Simulation summary

formula	symmetry	case	functional	result	experiment
RuCu2Al6	Cmcm	-	r²SCAN	density of states within about 0.4 eV of the Fermi energy 0.424 states/eV per atom	-
As2OSr4	I4/mmm	-	SevenNet-l3i5 (machine-learned potential)	lowest q = 0 optical phonon frequency ν_opt (minus sign if imaginary) -39.81 cm-1	-
cubic BaTiO3	Pm-3m	-	vdW-DF-cx	electron effective mass m* 0.56 mₑ	BaTiO3 (phase not stated): electron mass 10 m_e (smallest effective mass, slightly oxygen-deficient)
Ge5Si9	R3m	under uniaxial strain of +0.75% in the [0001] direction	LDA	electron effective mass m* 0.26 mₑ	-
Ge3N8Si3	C2	under uniaxial strain of +1% in the [100] direction	PBE	strain energy 1.053 meV/atom; uniaxial stress (+ tensile, − compressive) 3.311 GPa	-
δ′-niobium nitride	-	under uniaxial strain of +2% in the [0001] direction	r²SCAN	average volume per atom 11.0 Å³/atom	unstrained NbN (P63/mmc): volume 10.55 Å³/atom (diffraction)
Ge2SSe	-	2D slab, +2.4% in-plane biaxial strain	PBE	strain energy 6.105 meV/atom; mean in-plane stress (σ_xx + σ_yy)/2 (negative in compression) 1.053 N/m	-
CdI2-type magnesium chloride	-	-	PET-OMat-S+D3(BJ) (machine-learned potential)	lowest q = 0 optical phonon frequency ν_opt (minus sign if imaginary) 159.9 cm-1	-